* chalcopyrite ZGP: HSE06 mean atomic volume 20.1 A^3/atom; vs expt.: volume = 20.05 Å³/atom (diffraction)
* orthorhombic Lu-Ni-In compound Lu2Ni2In [#65]: r2SCAN mean atomic volume 19.0 A^3/atom
* orthorhombic Ta2SiB2 [#59]: r2SCAN mean atomic volume 11.4 A^3/atom
* monoclinic Al15Ga16Si2As31 [#8]: r2SCANh mean atomic volume 22.6 A^3/atom